First-principles data

According to DFT-PBE, Br5LiNa4 (I4/mmm) (-1% strain applied along the [001] axis) has an atomic volume of 26 Å3/atom. According to SevenNet-l3i5 (machine-learned potential), CdMg3S4 (P-43m) has an atomic volume of 24 Å3/atom. According to SCAN, zinc-blende AsB (-0.5% biaxial strain parallel to (001)) has an atomic volume of 14 Å3/atom. In experiments on unstrained AsB (F-43m), the volume is 13.63 Å³/atom (diffraction). At the PET-OMAD-S (machine-learned potential) level, hexagonal close-packed Lu (-0.75% strain applied along the [0001] axis) shows an atomic volume of 27 Å3/atom. As measured, unstrained Lu (P63/mmc) has a volume of 29.69 Å³/atom (diffraction).